Within PBE+D3(BJ), a neutral Zn monovacancy in hexagonal ZnTe (P6<sub>3</sub>mc, No. 186) (biaxially strained by +1% in the (0001) plane, cell of 36 atoms) (remark: doubtful) is found to have a total spin moment m<sub>s</sub> of the cell of 0.481 μB and a highest spin moment of any atom of 0.080 μB.
PtBiTe (P2<sub>1</sub>3, No. 198) was studied in PBE, where its density of states N(E) averaged over approximately E<sub>F</sub> ± 0.4 eV equals 0.460 states/eV per atom.
InGa2Al3As5P (Cm) was studied in PBEsol, where its mean nearest-neighbour (NN) distance of phosphorus for a coordination number of 4 equals 2.410 Å and its mean nearest-neighbour (NN) distance of arsenic for a coordination number of 4 equals 2.481 Å.
Within PBEsol, a (100)-oriented TaNi<sub>3</sub> surface (Pmmn, No. 59) (10.6 Å thick) (remark: doubtful: it includes the strain energy of another functional's geometry) is found to have a γ<sub>surf</sub> of 2.62 J/m2.
Within PBE+D3(BJ), SbSBr (Pnma, No. 62) is found to have an a-axis length of 8.181 Å, a unit-cell edge length b of 3.930 Å and a lattice constant c of 9.724 Å. As measured, SbSBr (Pnma) has a = 8.26, b = 3.97, c = 9.79 Å (diffraction, on the paper's own axes).
Within PBE, the (010) surface of WIrO4 (Cmmm) (6.8 Å film) is found to have a γ<sub>surf</sub> of 0.97 J/m2.
A Cd substitutional on Ga (next to 1 Ga and 3 Te) in a sheet of Ga<sub>2</sub>TeSe (5.56% Cd doping) was studied in PBEsol (remark: doubtful), where its work function equals 5.46 eV.
Within PBEsol, neutral In on the As site in InAl<sub>2</sub>P<sub>2</sub>As (P3m1, No. 156) (supercell size: 54 atoms) is found to have a calculated largest eigenvalue gap in the neighborhood of the Fermi level of 0.391 eV and a calculated highest occupied to lowest unoccupied eigenvalue gap of 0.000 eV.
a (110)-oriented HfTiNbN<sub>3</sub> surface (I4mm, No. 107) (6.6 Å thick) was studied in PBEsol, where its work function equals 2.68 eV.
Within SevenNet-0 (machine-learned potential), a (110)-oriented HfTi<sub>2</sub>N<sub>2</sub>O surface (I4mm, No. 107) (8.6 Å thick) is found to have a γ<sub>surf</sub> of 1.17 J/m2.
Within vdW-DF-cx, a (110)-oriented Li<sub>4</sub>BaP<sub>2</sub> surface (I4<sub>1</sub>/amd, No. 141) (6.6 Å thick) (remark: doubtful: it includes the strain energy of another functional's geometry) is found to have a γ<sub>surf</sub> of 0.78 J/m2.
Within MACE-MPA-0+D3(BJ) (machine-learned potential), the (001) surface of SnOS (P213) (8.6 Å film) is found to have a γ<sub>surf</sub> of 1.22 J/m2.
Sc<sub>2</sub>Ni<sub>2</sub>SnTe (R3m, No. 160) was studied in PET-OMat-S (machine-learned potential), where its average volume per atom equals 19.2 Å^3/atom.
Within PBEsol, a (001)-oriented ZrSi<sub>2</sub> surface (Fddd, No. 70) (11.2 Å thick) is found to have a γ<sub>surf</sub> of 1.87 J/m2.
Within PBE, a neutral As monovacancy in Ga<sub>3</sub>AsSb<sub>2</sub> (P3m1, No. 156) (24-atom supercell, elemental reference states) is found to have a formation enthalpy of 2.40 eV.
Within optB88-vdW, a (11-20)-oriented Cd<sub>2</sub>SeTe surface (R3m, No. 160) (9.1 Å thick) is found to have a valence band maximum below the vacuum level of 5.58 eV.
Within r2SCAN+D3(BJ)-ATM, tetragonal SrZrO3 (I4/mcm) is found to have a direction-averaged optical dielectric constant of 4.248, an orientationally averaged refractive index in the long-wavelength limit of 2.061 and a double refraction (n<sub>e</sub> − n<sub>o</sub>) of 0.028.
Within SevenNet-0 (machine-learned potential), In<sub>3</sub>GaAlP<sub>5</sub> (Imm2, No. 44) is found to have an average volume per atom of 24.0 Å^3/atom.
Within TASK, TiPtSi (F-43m, No. 216) is found to have a hole eff. mass (directional harmonic avg.) of 0.709 m_0.
a (11-20)-oriented InAlO<sub>3</sub> surface (R3m, No. 160) (11.5 Å thick) was studied in HSEsol, where its valence band maximum below the vacuum level equals 7.46 eV.
zinc-blende SnC (F-43m, No. 216) was studied in HSE06@PBE, where its calculated energy gap equals 1.47 eV.
Within PBE+D3(BJ), a Bi substitutional on Se (site 2 of 2) in WSSe (P-6m2, No. 187) (1 of 16 replaced) is found to have an a-axis length of 3.215 Å, a lattice constant c of 25.22 Å, a doped-site bond distance d<sub>avg</sub>, averaged over the 3 nearest neighbours of 2.869 Å and an atomic volume change ΔΩ/Ω<sub>0</sub> of 1.186 %.
The (11-20) surface of ScTiCN (R3m) (7.8 Å film) was studied in PET-OMAD-S (machine-learned potential), where its γ<sub>surf</sub> equals 3.03 J/m2.
A neutral Ga monovacancy (site 1 of 3) in InGaP<sub>2</sub> (Cm, No. 8) (36-atom supercell, elemental reference states) was studied in r²SCAN (remark: doubtful: it includes the strain energy of another functional's geometry), where its formation enthalpy equals 4.68 eV.
a (100)-oriented costibite CoSbS surface (Pmn2<sub>1</sub>, No. 31) (5.4 Å thick) was studied in PBE, where its density of states N(E) averaged over approximately E<sub>F</sub> ± 0.2 eV equals 0.603 states/eV per atom, its near-E<sub>F</sub> spin polarization equals -21.83 % and its highest spin moment of any atom equals 0.757 μB.
Within PBEsol, a (0001)-oriented beta-Si<sub>3</sub>N<sub>4</sub> surface (7.3 Å thick) is found to have a valence band maximum below the vacuum level of 5.82 eV.
A neutral C vacancy (next to 3 C) in SiC (Cm) (30-atom cell) was studied in GFN1-xTB (tight binding), where its density of states N(E) averaged over approximately E<sub>F</sub> ± 0.4 eV equals 0.176 states/eV per atom.
Within PBE, a (010)-oriented Nb<sub>2</sub>VSn surface (Ama2, No. 40) (11.0 Å thick) is found to have a density of states N(E) averaged over approximately E<sub>F</sub> ± 0.2 eV of 1.154 states/eV per atom.
Within PBE, a (11-20)-oriented Cr<sub>3</sub>TaCN<sub>3</sub> surface (P3m1, No. 156) (4.1 Å thick) (remark: doubtful) is found to have a work function of 3.91 eV.
Within PBEsol, a nanosheet of Pt<sub>3</sub>S<sub>3</sub>Te<sub>2</sub>Se (remark: doubtful) is found to have an EA of 3.80 eV.
Within HSE06, Sn<sub>4</sub>SeS<sub>3</sub> (Pm-3m, No. 221) (remark: doubtful: the step to a band edge, which was taken from another method's bands, may not hold here) is found to have a calculated energy gap of 0.00 eV. Measurements on SnS0.75Se0.25 (alloy, orthorhombic, Pnma) find a smallest direct gap of 1.2 eV (film, UV-Vis transmission).
Within PBEsol, Al<sub>3</sub>NPAs (P3m1, No. 156) is found to have an average volume per atom of 17.6 Å^3/atom.